Within r2SCAN+rVV10, C12H6N2O4Pb (Pmn21) is found to have a mean electron effective mass of 2.00 m_e.

tetragonal In2 Pt9 Ta1 (P4/mmm) was studied in r²SCAN (remark: metallic, and in good metals electrons carry most of the heat), where its bulk over shear modulus equals 2.82, its longitudinal sound speed equals 4.28 km/s, its transverse sound speed equals 2.10 km/s, its mean sound speed equals 2.36 km/s, its Debye temperature equals 279 K and its minimum lattice thermal conductivity equals 0.74 W/(m K).

Within r²SCAN, La2Ru3PtGe4 (P-4m2) is found to have an electrons per atom (filled shells, Pt 5d) of 8.9, a band centre from the Fermi level (filled shells, Pt 5d) of -4.28 eV, an electrons per atom (filled shells, Ge 4s) of 1.3, a band centre from the Fermi level (filled shells, Ge 4s) of -9.35 eV, an electrons per atom (filled shells, Ge 4p) of 2.7 and a band centre from the Fermi level (filled shells, Ge 4p) of -3.59 eV.

Within r2SCAN+rVV10, C12H14N6O (Cc) is found to have a formation energy of 0.0 eV/atom.

BaMnV2O8 (C2/m) was studied in r2SCAN+U, where its magnetisation equals 0.20 T.

Within r²SCAN, Ca2Pt4Al3Sn (P-4m2) is found to have a plasma frequency of 4.64 eV, a rms Fermi velocity of 6.08 ×10⁵ m/s, a resistivity times mean free path of 14.8 ×10⁻¹⁶ Ω m², a lowest plasma frequency of 3.26 eV, a highest plasma frequency of 5.19 eV and a resistivity times mean free path along best axis of 11.8 ×10⁻¹⁶ Ω m².

trigonal Br9 Li1 Mn2 Rb3 (P-3m1) was studied in HSE, where its computed gap of one spin equals 4.35 eV.

Within r2SCAN+rVV10 shifted to the HSE06 gap, rhombohedral Ag1 Cl3 Ge1 (R3c) is found to have a refractive index at long wavelengths of 1.99, an electronic permittivity of 3.96, a refractive index at 589 nm of 2.06, a birefringence at long wavelengths of 0.049, a birefringence at 589 nm of 0.059 and a Abbe number of 20.

monoclinic Ag1 Cl8 H2 Pt1 (C2/m) was studied in r2SCAN+rVV10, where its electrons per atom (filled shells, Cl 3p) equals 5.3 and its band centre from the valence band top (filled shells, Cl 3p) equals -2.43 eV.

orthorhombic F3 Na1 Ni1 (Cmcm) was studied in r2SCAN+U, where its energy above hull equals 14 meV/atom and its density equals 4.18 g/cm³.

orthorhombic B2 Mo1 O6 (Ibam) was studied in r²SCAN, where its nearest neighbours (B–O) equals 1.39 Å and its nearest neighbours (Mo–O) equals 1.77 Å.

Within HSE, rhombohedral Mn1 O2 (R-3m) is found to have a computed least direct gap of 3.52 eV. Measurements on Mn1 O2 (P42/mnm) find a band gap of 0.26 eV (powder).